First-principles data

GW (G0W0@PBE) run on zinc-blende Si0.5Ge0.5, +1.6% biaxial strain parallel to (110) finished: calculated band gap = 0.88 eV; vs lab value: Si0.5Ge0.5 (alloy, amorphous): optical gap 1.43 eV (film, hydrogenated a-Si,Ge:H, about 50 at.% Ge, magnetron sputtered, Tauc plot)
MACE-MPA-0 (machine-learned potential) run on Zn3MgS3Te (P3m1), uniaxially strained by +3% along [11-20], zero transverse strain (remark: without LO-TO splitting) finished: highest zone-center phonon frequency = 322 cm-1
DFT (PBEsol) run on HfZr2CN2 (Imm2) finished: density of states within about 0.2 eV of the Fermi level = 0.279 states/eV per atom
DFT (PBEsol) run on rock-salt NbC finished: bulk modulus = 322 GPa; vs lab value: bulk modulus 300 GPa (room-temperature experiment of Brown et al. 1966)
DFT (PBE) run on ordered CdTe0.5S0.5 (P4/mmm) finished: density of states within about 0.2 eV of the Fermi level = 0.225 states/eV per atom, mean Fermi velocity = 4.907 10⁵ m/s, shear modulus (Hill average) = 26.60 GPa, Young's modulus (Hill average) = 69.01 GPa, elastic constant C11 = 90.28 GPa, elastic constant C12 = 45.74 GPa
PBE+D3(BJ) run on ordered ReS1.25Se0.75 (P3m1) finished: volume = 17.7 Å³/atom
DFT (PBE) run on TaTiGe2Si2 (C2) finished: formation energy = -0.39 eV/atom
DFT (LDA) run on ZnCo3C (Pm-3m) finished: bulk modulus = 264 GPa